[GAM] SrRu2O6 (P-31m, No. 162), (10-10)-plane biaxial strain: +0.8% (remark: without LO-TO splitting): maximum zone-center phonon frequency (no LO-TO splitting) = 613 cm⁻¹ [measured: unstrained SrRu2O6 (layered hexagonal, Ru honeycomb, P-31m): highest zone-centre phonon 632.5 cm⁻¹ (powder, 300 K, polarized Raman)]
[r2SCAN] CaBiO3 (R3), at 10 GPa: static dielectric constant ε0 = 16.0
[HSE06] MgBe4S2Se3 (Imm2, No. 44), lattice fixed to that of CdBe4S2Se3: calculated energy gap = 3.51 eV
[revM11] KNaTl2I4 (P2/m, No. 10): calculated Eg (direct) = 7.684 eV
[HSE06] YCoAl2 (Cmcm, No. 63), uniaxial strain ∥ [100]: +0.5%: calculated energy gap = 0.00 eV
[PBEsol] Bi2OS2 (Ibam, No. 72): average high-frequency dielectric constant = 14.98, mean long-wavelength refractive index = 3.871
[PBEsol] KTlS5 (Cm): electron effective mass = 0.72 m_0
[PBEsol] Ca4Po3S (Pm-3m, No. 221): average volume per atom = 31.0 Å³ per atom
[evGW0@r2SCAN] Ga5Al2SbAs6 (R3m): calculated energy gap = 0.94 eV
[Stillinger-Weber (force field)] CdHg4S5 (I-4, No. 82): average volume per atom = 25.1 Å³ per atom
[HSE06] LuTiN2 (R-3m, No. 166): calculated energy gap = 0.00 eV
[ωB97X] BaPb4SnS6 (C2/m) (remark: doubtful: it includes the strain energy of another functional's geometry): mixing enthalpy with respect to C2/m Ba5SnS6 and C2/m Pb5SnS6 = -5.747 meV/atom
[PET-OMat-S (machine-learned potential)] Co2NbSi2 (I4/mmm): frequency of the lowest Γ-point optical mode (negative values denote imaginary frequencies) = 143.6 cm⁻¹
[HSE06] VCu (P21/m): average volume per atom = 12.4 Å³ per atom
[PBEsol+DMFT] hcp Ti, uniaxial strain ∥ [1-100]: -1.6%: calculated energy gap = 0.00 eV [measured: unstrained Ti (P63/mmc): band gap 0 eV (a metal, no gap)]
[vdW-DF2] Mg3CdSSeTe2 (Cm, No. 8): E_f = -1.10 eV/atom
[mBEEF] Y2RuNiZn (Imm2), -2% biaxial strain in the (001) plane: density of states within about 0.2 eV of the Fermi energy = 0.571 states/eV per atom
[r2SCANh+SOC] Rb2ThPbSeS3 (Pm): calculated Eg (direct) = 2.893 eV
[LDA] Mo3IrCuAl3 (P3m1) (remark: doubtful: the average over energy may be far from the value at the Fermi level itself, and can even change the other way): density of states within about 0.2 eV of the Fermi energy = 0.531 states/eV per atom
[PBEsol] InGa2AlSb4 (I-42m, No. 121): elastic constant C44 = 34.54 GPa, Poisson's ratio νH in the Hill approximation = 0.268, estimated Vickers hardness (empirical correlation) = 4.116 GPa, polycrystalline longitudinal sound velocity = 4.037 km/s, polycrystalline transverse sound velocity = 2.272 km/s, Debye characteristic temperature from elastic data = 241.7 K
[PBEsol] Li2AgAuSnS4 (I222, No. 23) (remark: doubtful): average high-frequency dielectric constant = 7.416, mean long-wavelength refractive index = 2.723
[LDA] 1T-SiTe2, (0001)-plane biaxial strain: +2.4%: frequency of the lowest Γ-point optical mode (negative values denote imaginary frequencies) = 88.45 cm⁻¹
[BEEF-vdW] CuSn5 (Cmmm, No. 65): E_f = 0.12 eV/atom
[HSE06] Ge4F4I3Br (Cm, No. 8): calculated Eg (direct) = 3.420 eV
[r2SCAN] Li6PN (P-6m2, No. 187), SL with (m, n) = (1, 1): E_f = -0.54 eV/atom
[r2SCAN] AlBiO4 (Cmmm, No. 65): frequency of the lowest Γ-point optical mode (negative values denote imaginary frequencies) = 124.6 cm⁻¹
[PBEsol] TaRh5 (P-62m, No. 189): density of states within about 0.2 eV of the Fermi energy = 1.199 states/eV per atom, Voigt–Reuss–Hill shear modulus = 123.8 GPa, Hill Young's modulus EH = 324.9 GPa, elastic constant C11 = 452.4 GPa, elastic constant C12 = 206.9 GPa, elastic constant C13 = 191.2 GPa
[PET-MAD-S 1.6 (machine-learned potential)] Zr3CuAl3Si2 (P-62m, No. 189) (remark: without LO-TO splitting): maximum zone-center phonon frequency (no LO-TO splitting) = 340 cm⁻¹
[LDA] Cu2InGaS4 (I-4, No. 82), uniaxial strain ∥ [110]: -0.75%: average volume per atom = 19.0 Å³ per atom
[AM05] TiPd2 (I4/mmm, No. 139), uniaxial strain ∥ [001]: -3% (remark: without LO-TO splitting): maximum zone-center phonon frequency (no LO-TO splitting) = 223 cm⁻¹
[PBEsol] RbKP2F8 (C2, No. 5): E_f = -2.52 eV/atom
[HISS] Cu3O (P-31m, No. 162), external pressure of 12 GPa: average volume per atom = 10.2 Å³ per atom